{"compound": "strontium pernitride", "space_group": "I4/mmm, tetragonal", "system": "on the lattice of CaN2", "method": "PET-OMAD-S (machine-learned potential)", "lowest optical phonon frequency at Γ (imaginary shown as negative) [cm^-1]": 332.7}
{"compound": "wurtzite GaN", "space_group": "P63mc", "system": "at 2.5 GPa", "method": "SevenNet-0 (machine-learned potential)", "lowest optical phonon frequency at Γ (imaginary shown as negative) [cm^-1]": 134.0}
{"compound": "AlB3N3P", "space_group": "Cm, monoclinic", "method": "MACE-MPA-0+D3(BJ) (machine-learned potential)", "lowest optical phonon frequency at Γ (imaginary shown as negative) [cm^-1]": 89.21}
{"compound": "AlBN2", "space_group": "Pmc2_1, orthorhombic", "method": "PBEsol", "lowest optical phonon frequency at Γ (imaginary shown as negative) [cm^-1]": 251.3, "average ε∞": 4.837, "n∞ (orientational average)": 2.199}
{"compound": "cubic perovskite RbZnF3", "space_group": "Pm-3m", "method": "PBE+D3(BJ)", "lowest optical phonon frequency at Γ (imaginary shown as negative) [cm^-1]": 116.7, "average ε∞": 2.488, "n∞ (orientational average)": 1.577, "linear birefringence (e-ray index minus o-ray index)": 0.000, "observed": "refractive index 1.508 (powder, at 589 nm, grain immersion)"}
{"compound": "AgTa3", "space_group": "Pm-3m, cubic", "method": "EAM (force field)", "lowest optical phonon frequency at Γ (imaginary shown as negative) [cm^-1]": 93.43}
{"compound": "Ag3AuCl4", "space_group": "P-43m", "method": "PBE", "lowest optical phonon frequency at Γ (imaginary shown as negative) [cm^-1]": -33.86, "linear birefringence (e-ray index minus o-ray index)": 0.000}
{"compound": "hcp elemental iron", "system": "+1% biaxial strain in the (0001) plane", "method": "PET-MAD-S 1.6 (machine-learned potential)", "lowest optical phonon frequency at Γ (imaginary shown as negative) [cm^-1]": 245.0}
{"compound": "NiFeSb", "space_group": "F-43m", "method": "r2SCAN", "remark": "not the ground state", "lowest optical phonon frequency at Γ (imaginary shown as negative) [cm^-1]": 179.1}
{"compound": "HgS2Sn", "space_group": "R3m, rhombohedral", "method": "rev-vdW-DF2", "lowest optical phonon frequency at Γ (imaginary shown as negative) [cm^-1]": 20.79}
{"compound": "SnGeSi4", "space_group": "Imm2", "method": "PBEsol", "lowest optical phonon frequency at Γ (imaginary shown as negative) [cm^-1]": 72.48}
{"compound": "MgSe2Zn", "space_group": "R-3m, rhombohedral", "system": "-2% uniaxial strain along [0001]", "method": "PBEsol", "lowest optical phonon frequency at Γ (imaginary shown as negative) [cm^-1]": 74.66}
{"compound": "wurtzite gallium monoarsenide", "method": "r2SCAN", "lowest optical phonon frequency at Γ (imaginary shown as negative) [cm^-1]": 60.34}
{"compound": "Co2Fe2Mn", "space_group": "Fmmm, orthorhombic", "method": "MEAM (force field)", "lowest optical phonon frequency at Γ (imaginary shown as negative) [cm^-1]": 52.52}
{"compound": "AlB2-type hafnium diboride", "system": "+1.5% uniaxial strain along [0001]", "method": "PET-OMat-S (machine-learned potential)", "lowest optical phonon frequency at Γ (imaginary shown as negative) [cm^-1]": 426.6}
{"compound": "C11b niobium disilicide", "system": "+1% biaxial strain in the (001) plane, other dimensions held", "method": "PBE", "lowest optical phonon frequency at Γ (imaginary shown as negative) [cm^-1]": 254.0}